First-principles data

Formula & Symmetry & System & Functional & Theoretical minimum direct energy gap [eV] & lab value \\
\hline
corundum-type Ga$_{2}$O$_{3}$(0001) surface & - & slab thickness = 9.0 Å & HSE06@PBE & 4.677 & bulk Ga2O3 (corundum, R-3c): smallest direct gap = 5.32 eV \\
wolframite-type ZnWO$_{4}$(001) surface & - & slab thickness = 5.0 Å & PBEsol & 3.771 & - \\
MgZnO2 & Pmn21 & - & HSE06@PBE & 3.530 & MgZnO2 (alloy, P63mc): band gap = 4.5 eV (film) \\
Si(111) surface & - & H-terminated 9.4 Å slab & r²SCAN & 2.160 & bulk Si (Fd-3m): smallest direct gap = 3.4 eV (300 K) \\
CdI2-type HfSe$_{2}$ & - & free-standing 2D crystal, 4 monolayers & HSE06@PBE & 2.382 & bulk HfSe2 (1T, P-3m1): smallest direct gap = 2.02 eV (reflectivity) \\
monoclinic Al$_{3}$GaP$_{4}$(010) surface & Cm & slab thickness = 3.9 Å & PBE+D3(BJ) & 2.325 & - \\
monoclinic Ti$_{2}$AsPCl$_{2}$ & Pm & free-standing 2D crystal, 1 layer thick & LDA & 0.698 & - \\
beta-Si$_{3}$N$_{4}$(0001) surface & - & slab thickness = 7.3 Å & HSE06 & 3.188 & bulk Si3N4 (c (cubic), Fd-3m): band gap = 4.8 eV \\
CaCl2 & - & (001) film, about 10 Å thick & HSE06@PBE & 6.446 & - \\
Al$_{2}$O$_{3}$ & - & (100)-oriented film, about 12 Å thick, with scandium in place of the outermost aluminum & PBEsol & 4.692 & - \\
1T-Sc2CCl2 & P-3m1 & sheet, 2 layers & HSEsol & 1.989 & - \\
monoclinic In$_{2}$Ga$_{3}$As$_{4}$Sb(010) surface & Cm & slab thickness = 6.3 Å & revTPSS & 0.654 & - \\
B2NP & P3m1 & (11-20) surface, 5.8 Å film & r²SCAN & 1.291 & - \\
monoclinic Bi$_{2}$Sb$_{2}$SeTe$_{5}$ & Pm & - & HSE06@PBE & 0.443 & - \\
Na2CuInP2 & P-4m2 & - & HSE06 & 0.792 & - \\
orthorhombic SnSeS(110) surface & Imma & slab thickness = 5.3 Å & PBEsol & 1.102 & - \\
CaF2 & Pmc21 & - & HSE06@PBE & 9.103 & CaF2 (Fm-3m): smallest direct gap = 12.1 eV (far-UV reflectance) \\
rutile GeO$_{2}$ & P4$_{2}$/mnm & - & HSE06@PBE & 3.316 & band gap = 4.6 eV (rutile, single crystal, spectroscopic ellipsometry) \\
InP & - & (110)-oriented film, about 8 Å thick, with yttrium in place of the outermost indium & r²SCAN & 0.977 & - \\
Mg2CdHgTe4 & Cm & (010) surface, 4.7 Å film & HSE06@PBE & 2.763 & - \\
wurtzite CdTe & P63mc & - & PBE & 0.893 & CdTe (P63mc): band gap = 1.47 eV (film, UV-Vis absorption) \\
orthorhombic GeS & - & free-standing 2D crystal, 2 monolayers & HSE06@PBE & 2.113 & bulk GeS (Pnma): smallest direct gap = 1.59 eV (single crystal, 295 K, photoreflectance) \\
AlN & Fm-3m & (001) surface, 18.2 Å film & HSE06@PBE & 4.423 & AlN (F-43m): smallest direct gap = 5.93 eV (film, spectroscopic ellipsometry) \\
orthorhombic In$_{2}$Al$_{3}$P$_{5}$(100) surface & Imm2 & slab thickness = 4.0 Å & HSE06@PBE & 2.806 & - \\
AlCl3 & C2/m & - & HSE06@PBE & 6.682 & - \\
2H-SnS$_{2}$ & P$\bar{3}$m1 & - & LDA (VWN) & 1.437 & smallest direct gap = 2.88 eV (CdI2 type (C6), direct transition, optical absorption) \\
trigonal CaH$_{2}$O$_{2}$ & P$\bar{3}$m1 & - & r2SCAN+D3(BJ) & 4.968 & - \\
GaP(110) surface & - & slab thickness = 21.1 Å & HSE06 & 2.381 & bulk GaP (zincblende, F-43m): smallest direct gap = 2.78 eV (300 K, at zone centre) \\
triclinic Cd$_{3}$Br$_{4}$Cl$_{2}$ & P$\bar{1}$ & free-standing 2D crystal, 2 monolayers & LDA & 3.154 & - \\
cubic TlI(110) surface & Fm$\bar{3}$m & slab thickness = 7.6 Å & PBE0@PBE & 3.471 & bulk TlI (Cmcm): band gap = 2.8 eV \\
trigonal CdHgSeTe(11$\bar{2}$0) surface & P3m1 & slab thickness = 8.9 Å & PBE & 1.101 & - \\
ZrO2 & - & (010) film, about 8 Å thick & TPSS & 2.190 & - \\